First-principles data

Crystal, Symmetry, Theory, Calculated smallest direct gap [eV], experiment
MgZnO2, P3m1, r2SCAN0, 4.568, "MgZnO2 (alloy, P63mc): band gap 4.5 eV (film)"